First-principles data

bond-order (force field) run on tetragonal Cd₂SeTe (space group I-42d, No. 122), at 1.5 gigapascals finished: volume per atom = 29.6 Å³ per atom
DFT-r2SCAN run on orthorhombic HfSn₃O₈ (space group C222, No. 21) finished: volume per atom = 13.7 Å³ per atom
PET-MAD-S 1.6 (machine-learned potential) run on CsTlPb2Cl6 (space group R3) finished: volume per atom = 35.0 Å³ per atom
DFT (LDA) run on orthorhombic YScGa₂ (space group Amm2, No. 38) finished: volume per atom = 20.7 Å³ per atom
PET-OMat-S (machine-learned potential) run on trigonal RbKSSe (space group P3m1, No. 156) finished: volume per atom = 36.1 Å³ per atom
AM05 run on tetragonal Hf₄PdGa (space group I422, No. 97) finished: volume per atom = 19.0 Å³ per atom
r²SCAN+rVV10 run on monoclinic Ba₂Pd₂Ag (space group C2/m, No. 12) finished: volume per atom = 26.2 Å³ per atom
DFT-r2SCAN run on cubic perovskite CsMgCl₃, at 1 gigapascals finished: volume per atom = 25.5 Å³ per atom
DFT-PBEsol run on tetragonal VMo₃Cu₄Al₄ (space group I4mm, No. 107), at 16 gigapascals finished: volume per atom = 12.6 Å³ per atom
MS-PBEl run on tetragonal La₂BiO₂ (space group I4/mmm, No. 139) finished: volume per atom = 23.7 Å³ per atom
HSE03 run on hexagonal WTiC₂ (space group P-6, No. 174) finished: volume per atom = 11.1 Å³ per atom
DFT-PBEsol run on hexagonal ZrPtGa (space group P6₃/mmc, No. 194), [11-20] axis strained uniaxially by -0.75% finished: volume per atom = 16.7 Å³ per atom
PET-OMat-S (machine-learned potential) run on InAl4Sb4As (space group R3m) finished: volume per atom = 30.0 Å³ per atom
DFT-HSE06 run on tetragonal V₃Cr (space group P4/mmm, No. 123) finished: volume per atom = 12.5 Å³ per atom
DFT-PBEsol run on monoclinic Sc₂InAlN₄ (space group C2/m, No. 12) finished: volume per atom = 10.8 Å³ per atom
DFT-r2SCAN run on zinc-blende GaSb, biaxially strained by +1.5% in the (110) plane finished: volume per atom = 29.5 Å³ per atom
optB86b-vdW run on MgAgAs-type LuNiSb finished: volume per atom = 20.1 Å³ per atom; vs measured: volume 20.04 Å³/atom (diffraction)
PET-OMAD-S (machine-learned potential) run on tetragonal Zn₃SnS₄ (space group P4/mmm, No. 123) finished: volume per atom = 17.8 Å³ per atom
optB88-vdW run on trigonal Pt₅S₃Se₅Te₂ (space group P3m1, No. 156), at 2 gigapascals finished: volume per atom = 21.1 Å³ per atom
DFT-PBEsol run on tetragonal MgIn₃ (space group I4/mmm, No. 139) finished: volume per atom = 24.0 Å³ per atom
GFN1-xTB (tight binding) run on NiCu8 (space group I4/mmm) finished: volume per atom = 13.7 Å³ per atom
DFT-HSE06 run on tetragonal Au₂ZnSiTe₄ (space group I-4, No. 82) finished: volume per atom = 29.3 Å³ per atom
r²SCAN+rVV10 run on tetragonal Ta₄GeSi (space group I422, No. 97) finished: volume per atom = 16.3 Å³ per atom
PET-MAD-S 1.6+D3(BJ) (machine-learned potential) run on rhombohedral Ga₂SeS (space group R3m, No. 160) finished: volume per atom = 22.8 Å³ per atom